compound, symmetry, system, method, remark, result, measured
Cd3Zn3SSe5, P3m1, -, PBEsol, -, hole effective mass (harmonic mean over directions) 0.246 mₑ; polycrystalline shear modulus in the Voigt-Reuss-Hill approximation 19.79 GPa; modulus of elasticity (Hill average) 53.35 GPa; C11 83.95 GPa; C12 45.72 GPa, -
monoclinic Br8CdLi3Na3, C2/m, +0.75% biaxial strain in the (100) plane, PET-MAD-S 1.6 (machine-learned potential), -, average volume per atom 25 Å^3/atom, -
monoclinic Co2Fe, C2/m, -1.5% uniaxial strain along [001], PBEsol, -, longest center-to-vertex distance in the Co coordination polyhedron 2.512 angstrom; average transverse strain 0.426 %, -
tetragonal Co2Cs2O5Rb4, P4_2/mnm, -, PBE+U, -, largest on-site spin moment 2.520 μB, -
hexagonal tantalum carbide (TaC), P6_3mc, -, PET-OMat-S (machine-learned potential), -, average volume per atom 14 Å^3/atom, TaC (Fm-3m): volume = 11.04 Å³/atom (diffraction)
monoclinic Ge3N8SiSn2, Cm, +0.5% biaxial strain in the (001) plane, HSE06@PBE, -, theoretical minimum direct band gap 2.283 eV, -
tantalum disulfide (TaS2), -, 2D sheet, r2SCAN, -, D(E) averaged from about 0.2 eV below to about 0.2 eV above EF 0.510 states/eV per atom, -
monoclinic As2In4PSb, Pm, -2% uniaxial strain along [010], LDA, -, average volume per atom 28 Å^3/atom, -
trigonal AsB3P2, P3m1, -, PBEsol, without LO-TO splitting, maximum zone-center phonon frequency (no LO-TO splitting) 793 cm-1, -
tetragonal BiO6Sr2Ti, P4/mmm, -, SevenNet-0 (machine-learned potential), without LO-TO splitting, maximum zone-center phonon frequency (no LO-TO splitting) 719 cm-1, -
monoclinic nickel phosphorus trisulfide (NiPS3), C2/m, "+1% biaxial strain in the (001) plane, other dimensions held", HSE06, -, theoretical bandgap energy 2.8 eV, unstrained NiPS3 (C2/m): band gap = 1.6 eV
cubic Al4AsP3, P-43m, -, GFN1-xTB (tight binding), -, Vickers hardness predicted by an empirical model 5.401 GPa; longitudinal sound velocity vl (polycrystalline) 6.627 km s⁻¹; polycrystalline transverse sound velocity 3.659 km s⁻¹; ΘD (elastic) 437.0 K, -